layered perovskite Sr2IrO4: calculated and measured properties

Band gap. Calculations give 0.92 eV with HSE, 0.00 eV with r²SCAN and 0.00 eV with r2SCAN+rVV10. Experiment gives 0.7 eV (layered perovskite, K2NiF4 type, 77 K, scanning tunnelling spectroscopy) and 0.62 eV (charge gap).

Net moment. Calculations give 0.141 μB/atom with r²SCAN. Experiment gives 0.02 μB (saturation moment per atom, weak ferromagnetic moment from spin canting, approximate) and 0.0071 μB (saturation moment per atom, polycrystal, 5 K, weak ferromagnet, value at 70 kOe, magnetometry).

Direct gap. Calculations give 1.10 eV with HSE. Experiment gives 0.43 eV (smallest direct gap, layered perovskite, K2NiF4-derived, single crystal, 10 K, spectroscopic ellipsometry).